Simulation summary

| formula | symmetry | case | method | remark | result | experiment |
|---|---|---|---|---|---|---|
| Ti₂HfSr₃O₉ | #123 | -1% biaxial strain in the (100) plane | PBEsol | - | conduction-band effective mass 0.60 m_e | - |
| MnAgO₂ | #194 | - | r2SCAN | - | magnetic moment per atom 1.00 μ_B/atom | - |
| TiSSe | #156 | on the lattice of HfSSe | r2SCAN | - | theoretical band gap 0.52 eV | - |
| Al₇Ag | #166 | - | EAM (force field) | - | atomic volume 16.6 Å^3/atom | - |
| CdI2-type SnSe₂ | - | at 6 GPa | PBE+D3(BJ) | - | a-axis length 3.768 Å; c 5.479 Å; density 6.819 g/cm³; mean distance to the closest neighbouring atom 2.692 Å; shortest bond length from Se to its first coordination sphere 2.692 Å; first-shell Se bond distance (max.) 2.692 Å | SnSe2 (CdI2 type (C6), P-3m1) at ambient pressure: a = 3.799 Å; SnSe2 (trigonal, P-3m1) at ambient pressure: density = 6.01 g/cm³ |
| Cd2AsF | R-3m | at 10 GPa | PBEsol | - | density of electronic states g(E) within roughly 0.2 eV on either side of the Fermi level 0.058 states/eV per atom | - |
| xifengite (Fe₅Si₃) | - | +2% biaxial strain in the (0001) plane, other dimensions held | PW91 | - | magnetic moment per atom 0.97 μ_B/atom | unstrained Fe5Si3 (D8_8 (Mn5Si3 type), P63/mcm): saturation moment per atom = 0.606 μB (0 K) |
| ZnLa₃ | #221 | - | PBEsol | - | a-axis length 4.850 Å; density 7.018 g/cm³; mean distance to the closest neighbouring atom 3.429 Å | - |
| MoAsBr | #160 | - | LDA | - | C13 25.36 GPa; C33 67.77 GPa; C44 24.87 GPa; isotropic Poisson ratio (VRH) 0.228 | - |
| TaVCSi | #160 | - | PBE | - | density of electronic states g(E) within roughly 0.2 eV on either side of the Fermi level 0.899 states/eV per atom; Fermi velocity averaged over the Fermi surface 3.495 10⁵ m/s | - |
| AlInS₃ | #155 | - | PBE | - | density 3.927 g/cm³; mean distance to the closest neighbouring atom 2.473 Å; a-axis length 6.386 Å; c 17.09 Å; avg. 1NN shell distance (S site) 2.493 Å | - |
| B2 CoFe | - | - | PBE | - | atomic volume 11.5 Å^3/atom | volume = 11.66 Å³/atom (diffraction) |
| Sn₂CaBaO₆ | #123 | - | LDA | without LO-TO splitting | top zone-centre optical mode 818 cm⁻¹ | - |
| hexagonal MnNiGe | P63/mmc | -1.5% uniaxial strain along [1-100] | MACE-MPA-0 (machine-learned potential) | - | atomic volume 12.9 Å^3/atom | - |
| NiAs-type PtBi | P63/mmc | at 4.5 GPa | PBEsol | - | volumetric strain -3.337 % | - |
| Al₂CuCo₂Rh | #115 | - | PET-OMat-S (machine-learned potential) | - | formation energy per atom 0.06 eV/atom | - |